DFT results

[GLLB-SC] LiO in No. 187, at 4 gigapascals: calculated band gap = 3.58 eV; vs measured: LiO (P63/mmc) at ambient pressure: optical gap 3.0 eV (powder, 295 K, UV/Vis diffuse reflectance)
[DFT-HSE06] Cd2Hg3STe4 in No. 8, -2.4% uniaxial deformation along [010]: calculated band gap = 0.28 eV
[DFT-HSE06] Ag2Rh3Zn in No. 123: calculated band gap = 0.00 eV
[DFT-HSE06] WNb4 in No. 12: calculated band gap = 0.00 eV